Computed values

| Formula | Space group | System | Theory | Remark | Ionization potential [eV] | measured |
|---|---|---|---|---|---|---|
| In2GaAlAs4(010) surface | Cm | d_slab = 10.4 Å | HSE06@PBE | - | 5.35 | - |
| scandium oxide(100) surface | C2/m | d_slab = 22.5 Å | r2SCAN meta-GGA | - | 6.81 | - |
| Ge2SSe | - | nanosheet | LAK | doubtful | 4.24 | - |
| CsBaI3(001) surface | Pnma | d_slab = 10.1 Å | PBEsol+D3(BJ) | - | 5.55 | - |
| rock-salt sodium bromide(001) surface | Fm-3m | d_slab = 12.1 Å | HSE06@PBE | - | 7.27 | - |
| zinc silicate(110) surface | I-42d | d_slab = 5.0 Å | DFT (PBE) | - | 7.64 | - |
| KO3Br | R3m | (11-20) surface, 8.9 Å film | r2SCAN meta-GGA | - | 6.83 | - |
| Sr3CrN3 | P63/m | (0001) surface, 5.2 Å film | r2SCAN meta-GGA | - | 2.28 | - |
| In2NP(11-20) surface | P3m1 | d_slab = 5.8 Å | HSE06 hybrid DFT | - | 5.68 | - |
| HgZnSeTe(11-20) surface | P3m1 | d_slab = 8.5 Å | DFT-LDA | - | 5.42 | - |
| CsRbCl2(110) surface | P4/mmm | d_slab = 13.5 Å | r2SCAN meta-GGA | - | 6.04 | - |
| BiSbTe3 | R3m | sheet, 1 layer | PBE+D3(BJ) | doubtful | 5.11 | - |
| wurtzite cadmium selenide(11-20) surface | - | d_slab = 4.3 Å | BLYP+D3(BJ) | - | 5.81 | CdSe (P63mc): ionisation energy = 6.62 eV (photoemission) |
| Cr2F3Cl3 | - | Co-on-Cr substitution in a sheet, 25% Co-doped | PBE+U | doubtful | 7.48 | - |
| LiCuCl2(11-20) surface | P3m1 | d_slab = 3.9 Å | PBE+D3 | - | 5.13 | - |
| PbSnBr4 | C2/m | nanosheet, 1L | DFT-LDA | - | 6.75 | - |
| 3R-tungsten disulfide | - | nanosheet, thickness of 5 layers | DFT (PBE) | doubtful | 4.83 | WS2 (R3m): ionisation energy = 5.74 eV (film, 1 layer) |
| SnSi7 | Cmm2 | (010) surface, 19.0 Å film, hydrogen-capped | DFT (PBEsol) | - | 4.24 | - |
| InGaSe2 | P63mc | nanosheet, thickness of 2 layers | DFT-LDA | doubtful | 5.98 | - |
| cubic aluminum nitride(110) surface | F-43m | d_slab = 9.3 Å | PBE0@PBE | - | 6.97 | AlN (P63mc): ionisation energy = 9.5 eV (air-exposed epitaxial film, unchanged after sputter and anneal, synchrotron ARUPS) |
| chalcopyrite zinc silicon phosphide(110) surface | - | d_slab = 13.4 Å | HSE06@PBE | - | 6.03 | - |
| LiBaBi(11-20) surface | P-6m2 | d_slab = 7.3 Å | r2SCAN meta-GGA | - | 3.10 | - |
| SiGeC2(100) surface | P-4m2 | hydrogen-terminated film, 11.0 Å thick | SCAN | - | 4.83 | - |
| WSiO4(110) surface | I41md | d_slab = 6.5 Å | DFT (PBEsol) | - | 4.75 | - |